Calculations on a (11-20) slab of hexagonal MnSb [P6<sub>3</sub>/mmc] (slab thickness = 6.0 Å) with DFT-PBE yield a net magnetic moment of 1.70 μB per atom.
Calculations on a (1 1 0) slab of cubic SnKCsCl<sub>6</sub> [F-43m] (slab thickness = 7.4 Å) with WC yield an ionization potential of 7.19 eV.
With rev-vdW-DF2, we obtain for a (0 0 1) slab of rock-salt TiN [Fm-3m] (slab thickness = 4.2 Å) a density of states within about 0.2 eV of the Fermi level of 0.552 states/eV per atom.
Calculations on a neutral molybdenum monovacancy (V<sub>Mo</sub>) (next to 3 Se and 3 Te) in trigonal MoWSeSTe<sub>2</sub> [P3m1] (36-atom simulation cell, with respect to the elemental phases) with rev-vdW-DF2 yield a formation energy of 3.85 eV.
Calculations on a (1 0 0) slab of tetragonal Cu<sub>2</sub>SrSb<sub>2</sub> [P4/nmm] (slab thickness = 4.5 Å) with DFT (r2SCAN) (remark: doubtful: it includes the strain energy of another functional's geometry) yield a surface energy of 0.58 J/m².
Calculations on the (11-20) surface of CuPt-ordered Ga2PAs [R3m] (8.0 Å film) with HSE06@PBE yield an electron affinity of 3.71 eV.
Calculations on a (11-20) slab of trigonal AlGa<sub>2</sub>P<sub>3</sub> [P3m1] (slab thickness = 3.9 Å) with PET-OMAD-S (machine-learned potential) yield a surface energy of 0.77 J/m².
With DFT (r2SCAN), we obtain for Hf<sub>2</sub>La<sub>2</sub>O<sub>7</sub> pyrochlore a volume of 14.1 Å³ per atom.
Calculations on rhombohedral AlLiS<sub>2</sub> [R3m] with DFT-PBE yield a shear modulus (Hill average) of 19.06 GPa, a Young's modulus (Hill average) of 49.23 GPa, an elastic constant C11 of 88.72 GPa, an elastic constant C12 of 35.52 GPa and an elastic constant C13 of 17.66 GPa.
Calculations on Pb substituting for In in InGa2AlO6 [R3] (1 in 4) with DFT (LDA) (remark: doubtful: it includes the strain energy of another functional's geometry) yield a substitution energy of 2.73 eV.
Experimentally, LaCo5 (P6/mmm) has an ordered moment of 1.6 μB (for Co, 293 K, time-of-flight neutron powder diffraction). With DFT-PBEsol, we obtain for CaCu5-type LaCo5 [P6/mmm] a density of states within about 0.4 eV of the Fermi level of 1.483 states/eV per atom, a spin polarisation near the Fermi level of -69.46 % and a largest spin moment on one atom of 1.449 μB.
With DFT (r2SCAN), we obtain for tungsten-site bismuth (Bi<sub>W</sub>) in hexagonal WNbO<sub>4</sub> [P-6m2] (+1.5% (0001) epitaxial strain, dopant fraction 1/4) (remark: doubtful) a density of states within about 0.4 eV of the Fermi level of 0.462 states/eV per atom.
With DFT-PBEsol, we obtain for germanium-site gallium (Ga<sub>Ge</sub>) in tetragonal GeO<sub>2</sub> [I4<sub>1</sub>/amd] (site fraction 1/10) a lattice constant a of 3.735 Å, a lattice constant c of 9.105 Å, a mean distance from the doped site to its 6 nearest neighbours of 1.955 Å and a change in volume per atom of 0.685 %.
With HSE06@PBE, we obtain for hexagonal AgLa<sub>3</sub>SiS<sub>7</sub> [P6<sub>3</sub>] a calculated widest gap near the Fermi level of 3.063 eV and a calculated gap between filled and empty levels of 3.063 eV.
With DFT-PBE, we obtain for a (1 1 0) slab of zinc-blende FeN [F-43m] (slab thickness = 10.5 Å) (remark: doubtful) a density of states within about 0.2 eV of the Fermi level of 0.810 states/eV per atom.
With PBEsol+D3(BJ), we obtain for a (11-20) slab of rhombohedral ZnSiN<sub>2</sub> [R3m] (slab thickness = 7.7 Å) a calculated band gap of 1.25 eV.